Simulation summary

compound  symmetry  system  method  volume [Å³ per atom]  observed
N1 Nb1  P63mc  -  PET-OMAD-S (machine-learned potential)  12.8  N1 Nb1 (Fm-3m): volume 10.50 Å³/atom (diffraction)
Al1 Ga3 In2 Sb6  P3m1  -  PBEsol  30.6  -
Ba1 O6 Pb1 Ti2  Fm-3m  -  LDA  12.0  -
WMo  Cmmm  -2.4% biaxial strain in the (001) plane  MACE-MPA-0 (machine-learned potential)  15.5  -
O3 Sn1 Sr1  Imma  -  PBEsol  13.3  O3 Sn1 Sr1 (Pnma): volume 13.13 Å³/atom (diffraction)
N1 Ta1 Ti1  Cmmm  -  PW91  13.1  -
B3 P4 Sb1  P-4m2  -  MACE-MPA-0 (machine-learned potential)  14.9  -
hexagonal Gd2O3  P-3m1  +1.6% uniaxial strain along [0001]  PBE  14.6  unstrained Gd2O3 (Ia-3): volume 15.70 Å³/atom (diffraction)
SnGeBi4Te8  C2/m  -  LDA  31.7  -
B1 In1 Sb2  P3m1  under an applied pressure of 6 GPa  PBEsol  21.9  -
As1 B3 Ga3 N5  Cm  uniaxial [100] strain of +0.8%  SevenNet-l3i5+D3(BJ) (machine-learned potential)  11.1  -
ordered Sn0.5Ge0.5  P3m1  -  GFN1-xTB (tight binding)  28.8  -
Au1 In1 Sn3  Cc  -0.5% (100) biaxial strain  revPBE  27.1  -
MgSc2SiO6  P-6m2  at 3 GPa  PET-MAD-S 1.6 (machine-learned potential)  10.5  -
Al1 Be1  P-6m2  under an applied pressure of 16 GPa  LDA  10.8  -
ordered Sn0.1Si0.9  I-4m2  uniaxial [001] strain of +1%  LAK  21.9  -
CuMn2AsSe4  Cm  -1% biaxial strain in the (001) plane  PBEsol  22.3  -
Al2 Ga1 In3 Sb6  P-4m2  -  MACE-MPA-0 (machine-learned potential)  32.8  -
GeSi5  Imm2  at 2 GPa  GFN1-xTB (tight binding)  21.9  -
Al1 Ru2 Ta1  P4/mmm  uniaxial [100] strain of +1.5%  PET-OMAD-S (machine-learned potential)  14.4  -
ordered FeSe0.5Te0.5  P4mm  -  LDA  18.6  -
Ge1 O6 Si2  C222  -  SevenNet-0 (machine-learned potential)  14.9  -
galena (PbS)  Fm-3m  at 3 GPa  r2SCAN  25.4  PbS (Fm-3m) at ambient pressure: volume 26.06 Å³/atom (250 K, diffraction)
Br6 K2 Se1  Fm-3m  +1% (001) biaxial strain  PET-OMAD-S (machine-learned potential)  31.0  unstrained Br6 K2 Se1 (Fm-3m): volume 30.91 Å³/atom (diffraction)
dhcp Au  -  -  r2SCAN  17.6  Au (Fm-3m): volume 16.96 Å³/atom (diffraction)
Zr8O13  R-3  -  vdW-DF2  15.5  -
Hf1 O6 Ru1 Sr2  I4/m  +2% (100) biaxial strain  MACE-MPA-0 (machine-learned potential)  13.5  -
I1 P1 Zn2  P-6m2  under an applied pressure of 0.5 GPa  PET-OMat-S (machine-learned potential)  21.6  -
Pb3HfTi2O9  Pm  -  MACE-MPA-0 (machine-learned potential)  14.4  -
Al1 In5 N6  P-6m2  -  PBE+D3(BJ)  18.9  -
SnGe5Se2Te4  Cm  -1% uniaxial strain along [001]  LDA  25.0  -
10H-SiC  P3m1  uniaxial [0001] strain of +2%  SevenNet-0 (machine-learned potential)  10.6  unstrained SiC (P3m1): volume 10.34 Å³/atom (diffraction)